Calculated properties

Compound	Symmetry	Case	Functional	Remark	Result	lab value
rhombohedral NbSe₂H	R3m	-	rev-vdW-DF2	-	wavenumber of the lowest-lying optical phonon at the Brillouin zone centre (negative if imaginary) 149.9 1/cm	-
InGaAl2N4	P-42m	+2% biaxial strain in the (001) plane	GGA-PBEsol	-	volume per atom 12.0 Å^3/atom	-
alpha-PbO2-type GeO₂	-	(001) biaxial strain, ε = -0.75%	HSEsol	-	calculated VBM–CBM gap 4.02 eV	unstrained GeO2 (rutile, P42/mnm): band gap 4.6 eV (single crystal, spectroscopic ellipsometry)
rhombohedral La₂PtAl₃	R-3m	under 0.5 GPa	r2SCAN+SOC	-	volume per atom 21.0 Å^3/atom	-
cubic Pb₇SnSe₈	Fm-3m	-	r²SCAN	-	wavenumber of the lowest-lying optical phonon at the Brillouin zone centre (negative if imaginary) -42.73 1/cm	-
rhombohedral CuAuV₂O₆	R3	-	GGA-PBEsol	doubtful: it relaxed to a cell whose proportions differ from the given one's by over 8%	hole effective mass (harmonic mean over directions) 1.789 m_e; maximum zone-centre vibrational frequency of the computational cell 716.8 1/cm; E_mix (ref. CuVO₃ and AuVO₃, both R-3) 38.18 meV per atom	-
monoclinic Si₄GeSn₃	P2	-1.2% [001] uniaxial strain	HSE06	-	calculated VBM–CBM gap 0.28 eV	-
tetragonal GeSi₂	I-4m2	+2.4% [001] uniaxial strain	PET-OMAD-S (machine-learned potential)	-	elastic strain energy 3.466 meV per atom; σ (uniaxial, tension positive) 2.296 GPa	-
hcp Co	P63/mmc	-	HSEsol	-	N(E) within ~0.2 eV of EF 0.565 states/eV per atom; DOS spin polarization near EF -66.48 %; highest spin moment of any atom 1.983 μ_B	ordered moment 1.71 μB (powder, for Co)
W3Al2Si4	C2	-	PET-MAD-S 1.6 (machine-learned potential)	-	wavenumber of the lowest-lying optical phonon at the Brillouin zone centre (negative if imaginary) 155.2 1/cm	-
AlGa3Te6	P1	-	GGA-PBEsol	-	wavenumber of the lowest-lying optical phonon at the Brillouin zone centre (negative if imaginary) 35.83 1/cm	-
SrMoF6	P312	+1.6% biaxial strain in the (11-20) plane	HSE06	doubtful: the cells may differ in a second way, such as a distortion that only some of them made, so their differences needn't come from the stated change	strain along the (11-20) plane normal -1.791 %	-
monoclinic Cs₂RbGaF₆	C2/m	-	DD-r2SCANH	-	calculated VBM–CBM gap 11.88 eV	-
monoclinic CuHg₂InTe₄	Cm	(010) biaxial strain, ε = +3.6%	r²SCAN	-	longest center-to-vertex distance in the Hg coordination polyhedron 2.932 Å; strain along the (010) plane normal -2.766 %	-
monoclinic Nb₃VS₁₀	Pm	-	rVV10	-	density ρ 3.345 g/cm^3; average distance from each atom to its closest neighbor 2.266 Å; lattice parameter a 7.912 Å; unit-cell edge length b 4.689 Å; lattice parameter c 8.703 Å; cell angle beta (conventional cell) 91.35 degrees	-
LaNiBi	F-43m	+3.6% shear strain between [001] and [110]	r²SCAN	-	wavenumber of the lowest-lying optical phonon at the Brillouin zone centre (negative if imaginary) 95.84 1/cm	-